First-principles data

## alpha-IrV [Cmmm]
MACE-MPA-0 (a learned potential that was trained on PBE), at its own relaxed structure and not DFT's results
formation enthalpy: -0.5 eV per atom

## D022 Pd3Ta [I4/mmm]
PET-MAD (a learned potential that was trained on r2SCAN), at its own relaxed structure and not DFT's results
V/N: 15 Å3/atom
experiment: volume = 15.01 Å³/atom (diffraction)

## CsCl-type ITl
r2SCAN+D4 results
formation enthalpy: -0.7 eV per atom
experiment: ITl (Cmcm): formation enthalpy = -123.8 kJ/mol (298 K)

## BiErO9W2 [Pnma]
DFT (PBE) results
V/N: 14 Å3/atom
experiment: volume = 13.79 Å³/atom (293 K, diffraction)

## cubic GeO3Sr
SCAN results
shear modulus of a randomly oriented polycrystal: 133 GPa
Young's modulus of a randomly oriented polycrystal: 324 GPa
isotropic Poisson's ratio: 0.214
C11: 324 GPa
C12: 121 GPa
C13: 121 GPa

## CsCl-type AuCs, on the r2SCAN structure
G0W0 from PBE results
calculated electronic band gap: 2.3 eV
experiment: optical gap = 2.5 eV (strong excitonic absorption threshold, weaker absorption at lower energies, optical absorption)

## B2 CoHf [Pm-3m]
DFT (PBE) results
formation enthalpy: -0.4 eV per atom
experiment: formation enthalpy = -85.7 kJ/mol (by direct synthesis calorimetry)

## type-I clathrate Au3Ba4Ge20
BLYP results
longitudinal elastic wave velocity: 3.26 km/s
transverse sound velocity: 1.59 km/s
Debye temperature: 178 K
experiment: Debye temperature = 235 K (type-I clathrate, diffraction, single-crystal XRD ADPs)

## HK [Fm-3m]
HSEsol results
V/N: 22 Å3/atom
experiment: volume = 23.15 Å³/atom (diffraction)

## Ba2In2Se5 [Pbca]
DFT-LDA results
cell length a: 12.061 Å
b-axis lattice constant: 13.350 Å
c-axis lattice parameter: 12.921 Å
experiment: a = 12.225, b = 13.657, c = 13.182 Å (diffraction, on the paper's own axes)

## HI3O9Sr [P21/c]
r2SCAN meta-GGA results
cell length a: 7.077 Å
b-axis lattice constant: 16.090 Å
c-axis lattice parameter: 7.376 Å
crystallographic angle β: 93.10 degrees

## KTP-type O5PRbTi
r2SCAN meta-GGA results
bulk elastic modulus: 90 GPa

## B2BaCuO5 [C2]
r2SCAN0 results
calculated electronic band gap: 5.5 eV

## B4Be4Na2O11 [P1]
AM05 results
V/N: 10 Å3/atom

## cementite (CFe3) [Pnma]
optB86b-vdW results
shear modulus of a randomly oriented polycrystal: 75.3 GPa
Young's modulus of a randomly oriented polycrystal: 203 GPa
isotropic Poisson's ratio: 0.346
C11: 376 GPa
C12: 167 GPa
C13: 131 GPa
experiment: shear modulus = 74 GPa (laser ultrasonics at room temperature), Young's modulus = 189 GPa (laser ultrasonics at room temperature), Poisson's ratio = 0.361 (cementite)

## K3GdF6 [P21/c]
r2SCAN meta-GGA results
formation enthalpy: -3.5 eV per atom

## LaTi2Al20 [Fd-3m]
DFT-LDA results
net spin moment: 0.0 μB per atom

## Heusler-type Mn3Si
B3LYP results
spin magnetic moment of Mn: 3.99 μ_B
experiment: ordered moment = 0.19 μB (D0_3, for Mn, 4.2 K, B/D sites)

## CoGe3La [I4mm]
optB86b-vdW results
net spin moment: 0.0 μB per atom

## CeIn3 [Pm-3m]
HSE06+D3 results
formation enthalpy: -0.7 eV per atom
experiment: formation enthalpy = -47.88 kcal/mol (AuCu3 type, 298 K, DTA)

## Au3Ho [Pmmn]
HSE06 hybrid DFT results
formation enthalpy: -0.7 eV per atom

## pyrite-type SiP2 [Pa-3]
revPBE+D3 results
cell length a: 5.618 Å
experiment: a = 5.704 Å (cubic pyrite-type, powder X-ray diffraction)

## CrF2 [P21/c]
r2SCANh results
V/N: 13 Å3/atom
experiment: volume = 12.96 Å³/atom (diffraction)

## CsCl-type TmCd [Pm-3m]
SCAN results
cell length a: 3.643 Å
experiment: a = 3.645 Å (diffraction)